crystal  symmetry  method  calculated band gap [eV]  experiment
1T-ZrS2  -  HSE  1.6  band gap = 1.68 eV (C6, indirect)
Cu2GeI4  C2/m  DD-r2SCANH with spin-orbit coupling  3.1  -
cesium lead fluoride Cs2PbF6  P-3m1, No. 164  HSE  5.8  -
ZrSiS  P4/nmm, No. 129  HSE  0.0  band gap = 0 eV (tetragonal layered, metallic, no gap)
vacancy-ordered double perovskite Rb2TeCl6  -  HSE  3.2  optical gap = 2.38 eV (300 K, diffuse reflectance)
magnesium gallium boride Mg4Ga3B6  Pmmm, No. 47  r²SCAN  0.0  -
silver cadmium chloride Ag2CdCl4  Imma, No. 74  r2SCAN+rVV10  1.9  -
KYF4  P4/mmm  HSE  8.7  -
CaPb3 intermetallic  Pm-3m, No. 221  GGA-PBE  0.0  band gap = 0 eV (L1_2, a metal, no gap)
cubic perovskite CsPbF3  -  HSE  3.8  -
CsSbF6  R-3, No. 148  DD-r2SCANH with spin-orbit coupling  11.8  -
Ca2Cu intermetallic  I4/mmm, No. 139  r²SCAN  0.0  -
Cs3I2Cl  P-3m1, No. 164  HSE  5.4  -
ThGe2O6  P-31m, No. 162  r²SCAN  5.1  -
Cs3(HF2)2I  Amm2, No. 38  DD-r2SCANH with spin-orbit coupling  6.3  -
Heusler Fe2TiSi  -  HSE  1.9  Fe2TiSi (full Heusler L2_1, Fm-3m): band gap = 0.4 eV (film, 300 K, optical absorption)
chalcopyrite ZnSiAs2  -  HSE  1.8  band gap = 1.7 eV (chalcopyrite, 300 K, direct)
Rb5H4Cl  P4/m, No. 83  HSE  4.0  -
SrHCl  P4/nmm  HSE  5.1  -
2H-CuInO2  -  r²SCAN  0.7  -
LaRuCuSn2 intermetallic  P4/nmm, No. 129  r²SCAN  0.0  -
brannerite-type MgV2O6  -  DD-r2SCANH  4.8  -
TiNiCu intermetallic  I4mm, No. 107  r²SCAN  0.0  -
NaSnBr3  R-3  DD-RSH-CAM with spin-orbit coupling  4.5  -
SrTe3O8  P42/m  r²SCAN  3.0  -
AlAsO4  R32, No. 155  QSGW  8.9  -
CaHPO4  Cc, No. 9  r²SCAN  6.3  -
BaSr2SiO5  I4/mcm  r²SCAN  4.5  -
NaSbF6  R-3, No. 148  HSE  7.8  -
lithium niobium oxide LiNb3O3  Pm-3m, No. 221  r²SCAN  0.0  -